Calculated properties

compound & space group & system & experimental value & method & remark & mean atomic volume [Å^3/atom] \\
\hline
Na2Li2TiS2O2 & C2/m & - & - & HSE06 & - & 14 \\
perovskite magnesium metagermanate & Pnma & - & MgGeO3 (C2/c): volume 10.88 Å³/atom (293 K, diffraction) & r²SCAN & - & 9 \\
Zr6MnSn2 & P-62m & at 6 GPa & - & r²SCAN & - & 20 \\
SbAl4PAs4 & Imm2 & - & - & GFN1-xTB (tight binding) & - & 23 \\
In3GaAs4 & Amm2 & +3% biaxial strain in the (001) plane & - & PET-MAD-S 1.6 (machine-learned potential) & - & 29 \\
PtFe2CoNi & P4mm & - & - & PBEsol & - & 12 \\
HgPt5Pd2 & I4/mmm & - & - & HSE06 & - & 16 \\
ZrTiSi2Se2 & P4mm & - & - & PBEsol & - & 17 \\
Zn2Sn2BiAsSb2 & P1 & +1.2% uniaxial strain along [001] & - & SevenNet-l3i5 (machine-learned potential) & - & 32 \\
Hf3GeSn2 & P3m1 & - & - & r²SCAN & - & 28 \\
FeCo3Ni & Pmm2 & - & - & MACE-MPA-0 (machine-learned potential) & not the ground state & 11 \\
Ti3C & Cmcm & - & - & PET-OMat-S (machine-learned potential) & - & 13 \\